Computed values

Q: What does GGA-PBEsol give for FeCo3Ni12 (P4/mmm)?
A: The formation energy is 0.0 eV per atom.

Experimentally, undoped TiS2 (CdI2 type, P-3m1) has a band gap of 0.3 eV (single crystal).
Q: What does LC-ωPBE give for Gd_Ti in titanium disulfide (I4₁/amd, #141) (1/8 substitution) (remark: doubtful)?
A: The computed largest E_g near the Fermi energy is 1.823 eV, the computed energy separation between the highest filled and lowest empty states is 0.000 eV, the cell spin magnetic moment is 7 μ_B and the largest on-site spin moment is 6.813 μ_B.

Q: What does GGA-PBEsol give for Pt_Rh (site 2 of 2) in Ru₃Rh₂Co₇ (P3m1, #156) (doped with 25% platinum)?
A: The unit cell dimension a is 2.606 angstrom, the unit cell dimension c is 24.30 angstrom, the average of the 12 shortest interatomic distances from the doping site is 2.624 angstrom and the per-atom volume change ΔV/V_0 is 0.701 %.

Q: What does r2SCAN meta-GGA give for Cl_Se in CaYSe₂ (R3̄m, #166) (1/14 substitution)?
A: The substitution energy E_sub is 1.2 eV.

Q: What does r2SCAN+rVV10 give for Hᵢ⁰ in SrZrCu₁₀ (Pmmm, #47) (periodic cell with 24 atoms)?
A: The electronic DOS in a window of about ±0.4 eV centered on the Fermi energy is 0.468 states/eV per atom.

Q: What does DFT-LDA give for La₅Ru₂Au (Fmmm, #69)?
A: The electronic DOS in a window of about ±0.4 eV centered on the Fermi energy is 0.938 states/eV per atom.

Q: What does r2SCAN meta-GGA give for a (11-20) film of AgZnGa (about 9 Å thick, with Li for the outermost Ag)?
A: The work function φ is 3.7 eV.

Task: estimate the r2SCAN meta-GGA result for the (010) surface of Pb5S2SeTe2 (C2/m) (4.4 Å film).
Answer: surface energy 0.2 J/m²

Task: estimate the r2SCAN meta-GGA result for Vac_B⁰ in vanadium monoboride (Pnma, #62) (periodic cell with 32 atoms).
Answer: electronic DOS in a window of about ±0.4 eV centered on the Fermi energy 0.381 states/eV per atom

Q: What does optB88-vdW give for RhPt₂Sn₄ (C2/m, #12)?
A: The electronic DOS in a window of about ±0.4 eV centered on the Fermi energy is 0.366 states/eV per atom.

Measurements on GeSe2 (P21/c) find a band gap of 2.74 eV (at an unstated temperature).
Q: What does HSE06 hybrid DFT give for germanium diselenide (Fdd2, #43)?
A: The computed largest E_g near the Fermi energy is 2.529 eV and the computed energy separation between the highest filled and lowest empty states is 2.529 eV.

Q: What does BEEF-vdW give for Cr_Mn in TiW₂Mn (F4̄3m, #216) (1/8 substitution)?
A: The electronic DOS in a window of about ±0.4 eV centered on the Fermi energy is 0.714 states/eV per atom.

Task: estimate the vdW-DF-C09 result for the (001) surface of LaNiAu2 (Cmcm) (3.7 Å film).
Answer: work function φ 4.3 eV

Q: What does HSE06 hybrid DFT give for Ag2HgGeS3Te (Cm)?
A: The cell volume per atom is 25 A^3/atom.

Task: estimate the GGA-PBEsol result for Pd substituting for Lu in LuVO4 (C2/c) (1 in 4).
Answer: substitution energy E_sub 10.6 eV

Task: estimate the HLE17 result for Sn_Ga⁰ in In₂Ga₂SnO₈ (C2/m, #12) (periodic cell with 39 atoms).
Answer: computed largest E_g near the Fermi energy 2.193 eV and computed energy separation between the highest filled and lowest empty states 0.000 eV

Task: estimate the HSE06 hybrid DFT result for the (110) surface plane of TlPS₃ (Immm, #71) (film 5.1 angstroms in thickness).
Answer: electron affinity (EA) 3.3 eV

Task: estimate the GGA-PBEsol result for V_Hf⁰ (6-fold site) in Hf₂Ti₃Al₂C₃ (R3m, #160) (relative to the pure elements, supercell of 40 atoms).
Answer: defect formation enthalpy ΔH_f 7.9 eV

Q: What does r2SCAN meta-GGA give for Y₂CS (P6₃/mmc, #194)?
A: The direction-averaged hole mass m_h (harmonic mean) is 0.394 m0.

When HfS2 (P-3m1) is measured, the band gap is 1.96 eV (n-type).
Task: estimate the HSE06 hybrid DFT result for Ru substituting for Hf in 1T-HfS2 (P-3m1) (1 in 9).
Answer: computed largest E_g near the Fermi energy 0.699 eV, computed energy separation between the highest filled and lowest empty states 0.579 eV, cell spin magnetic moment 2 μ_B and largest on-site spin moment 1.538 μ_B

Q: What does HSE12s give for the (112̄0) surface plane of FePt₂Au (R3̄m, #166) (film 6.9 angstroms in thickness) (remark: doubtful: it includes the strain energy of another functional's geometry)?
A: The surface energy is 1.4 J/m².

Task: estimate the TM result for the (001) surface of Ta4InSe4S4 (F-43m) (15.6 Å film) (remark: doubtful: it includes the strain energy of another functional's geometry).
Answer: surface energy 0.4 J/m²

Task: estimate the rVV10 result for Sc6IrSe2 (P-62m).
Answer: electronic DOS in a window of about ±0.4 eV centered on the Fermi energy 1.054 states/eV per atom

Task: estimate the r2SCAN meta-GGA result for a neutral Sr vacancy (site 1 of 2) in Sr3FeCu2O9 (P-3) (45-atom cell).
Answer: average outward movement of the atoms coordinating the defect site 0.102 angstrom and largest atomic shift in the host crystal 0.115 angstrom

Q: What does HSE06 hybrid DFT give for Rb₄O₈I₃Cl (Imm2, #44)?
A: The energy of mixing ΔE_mix (reference states: RbO₂Cl and RbO₂I, both in space group Cmcm) is 7.923 meV atom⁻¹.

Q: What does vdW-DF2 give for Fe₈Pt (I4/mmm, #139)?
A: The total magnetic moment per atom is 2.1 Bohr magnetons per atom.

Task: estimate the r2SCAN meta-GGA result for O_N (site 2 of 4) in ScGa₃Al₂N₆ (R3, #146) (1/24 substitution).
Answer: unit cell dimension a 5.604 angstrom, unit cell dimension c 15.32 angstrom, average of the 4 shortest interatomic distances from the doping site 2.048 angstrom and per-atom volume change ΔV/V_0 0.896 %

Task: estimate the HSE06 hybrid DFT result for V_Ga⁰ in Ga₂Al₂P₃As (C2, #5) (periodic cell with 32 atoms).
Answer: computed largest E_g near the Fermi energy 1.568 eV and computed energy separation between the highest filled and lowest empty states 0.000 eV

Task: estimate the r2SCAN+rVV10 result for an ultrathin sheet of RhTeBr (P2₁/m, #11) (2-layer slab).
Answer: E_vac − E_VBM 6.0 eV

Q: What does GGA-PBEsol give for BaMn₂C₂ (I4/mmm, #139)?
A: The total magnetic moment per atom is 0.4 Bohr magnetons per atom.

Task: estimate the Stillinger-Weber (force field) result for Hg₃S₂Se (Cmc2₁, #36).
Answer: cell volume per atom 26 A^3/atom

Q: What does EAM (force field) give for the (101) surface of Ta5W4Al (P4/mmm) (9.6 Å film)?
A: The surface energy is 2.4 J/m².